{"compound": "Li2SO4", "space_group": "P4/m, No. 83", "method": "a learned potential, on a structure that the potential relaxed and DFT didn't", "equilibrium volume V0 from ML force field relaxation only (no DFT relaxation) [A^3/atom]": 13.88, "formation energy from a machine-learning potential on its own relaxed structure without DFT relaxation [eV per atom]": -2.120, "MLIP energy above competing phases (MLIP-relaxed structure, no DFT relaxation) [meV atom⁻¹]": 48, "experiment": "Li2SO4 (A): formation enthalpy -342.8 kcal/mol (298 K); Li2SO4 (P21/c): volume 11.70 Å³/atom (diffraction)"}
{"compound": "TlPbCl3", "space_group": "R3c", "method": "r²SCAN+rVV10", "remark": "without LO-TO splitting", "ω_max(Γ) [1/cm]": 247}
{"compound": "HfB12", "space_group": "Fm-3m", "method": "PBEsol", "volume [A^3/atom]": 7.6}
{"compound": "HgBa2", "space_group": "I4/mmm, No. 139", "method": "r²SCAN+rVV10", "magnetic moment per atom [Bohr magnetons per atom]": 0.00}